First-principles data

[r2SCANh] TlLuO2 (R-3m): calculated smallest direct band-gap energy Eg,dir = 2.19 eV, calculated band gap with SOC = 1.76 eV, density ρ = 10.62 g/cm3, energy relative to the most stable decomposition products = 111 meV/atom
[r2SCAN+U] Cs2FeO(AsO4) (Ama2, #40): density ρ = 4.08 g/cm3, energy relative to the most stable decomposition products = 7 meV/atom
[r2SCAN meta-GGA] KBaRe2O6 (P4/mmm, #123): density ρ = 8.56 g/cm3, energy relative to the most stable decomposition products = 43 meV/atom, cohesion energy = 5.59 eV atom⁻¹, D(EF) = 0.39 per eV per atom
[DFT (PBE)] YPdSn (P-62m, #189): density ρ = 7.88 g/cm3, energy relative to the most stable decomposition products = -57 meV/atom, cohesion energy = 4.63 eV atom⁻¹, D(EF) = 0.39 per eV per atom
[r2SCAN+rVV10] Cs2AgTcCl6 (Fm-3m, #225): calculated smallest direct band-gap energy Eg,dir = 0.26 eV
[DD-r2SCANH with spin-orbit coupling] SrAu2O4 (I4_1/a, #88): calculated energy band gap = 3.4 eV
[r2SCAN meta-GGA] Li2YPt2As2 (R-3m, #166): net magnetic moment μ = 0.0 μB per atom
[HSE06 hybrid DFT] Y4MgO4S3 (R-3m, #166): calculated smallest direct band-gap energy Eg,dir = 4.36 eV
[DFT (PBE)] TaNi4 (I4/m, #87): formation energy = -0.3 eV atom⁻¹
[r2SCAN meta-GGA] ScMgPd2 (Fm-3m, #225): G = 33 GPa, elastic modulus (E) = 90 GPa
[r2SCAN+rVV10] AgPbAuTeSe (Cmc21): cell volume per atom = 27 A^3/atom
[r2SCAN+U] Na2VIO7 (P-1, #2): formation energy = -1.5 eV atom⁻¹
[r2SCAN meta-GGA] Sr4Ru3O12 (R-3, #148): net magnetic moment μ = 0.1 μB per atom
[r2SCAN meta-GGA] NaYS4 (P4/nbm, #125): net magnetic moment μ = 0.0 μB per atom
[r2SCAN+rVV10] cubic CsSnCl3 (Pm-3m): cell volume per atom = 34 A^3/atom [experiment: volume 33.35 Å³/atom (diffraction)]
[r2SCAN+rVV10] V2MoO6F4 (Cmc2_1, #36): cell volume per atom = 13 A^3/atom
[r2SCAN meta-GGA] VB2N2 (P6_3/mmc, #194): formation energy = -0.5 eV atom⁻¹
[r2SCAN+rVV10] WB2PS3 (P-3m1, #164): density ρ = 5.21 g/cm3, energy relative to the most stable decomposition products = 143 meV/atom, cohesion energy = 5.36 eV atom⁻¹
[r2SCAN+rVV10] Zn2AlAsTe2 (P3m1, #156): incompressibility = 60 GPa
[r2SCAN+U+rVV10] WSiI2Cl5 (P2_1/m, #11): calculated energy band gap = 3.0 eV
[r2SCAN meta-GGA] lithium sulfide (P-62m, #189): density ρ = 1.78 g/cm3, cohesion energy = 3.47 eV atom⁻¹ [experiment: Li2S (Fm-3m): density 1.64 g/cm³, cohesive energy 3.59 eV per atom (heats of formation)]
[r2SCAN meta-GGA] Mn2Fe2GeP (P-6, #174): cell volume per atom = 12 A^3/atom
[PBEsol+DMFT at 600 K with a fixed double counting] NiAs-type titanium monoantimonide (P6_3/mmc, #194): spectral weight on magnetic ions normalised to the total at the poorer edge of the DMFT energy gap, assigned 0 if there is no gap or a broad band sets it = 0.0 %
[r2SCAN fit to orders] BaMn2N2 (I4/mmm, #139), transition: Néel: Néel temperature in the mean-field approximation from a fit to the energies of magnetic configurations = 3213 K, Weiss temperature θ from a fit to spin-configuration energies = -3991 K, spin-wave bandwidth (total-energy mapping method) = 552 meV, magnon velocity from energy mapping = 124.3 km s⁻¹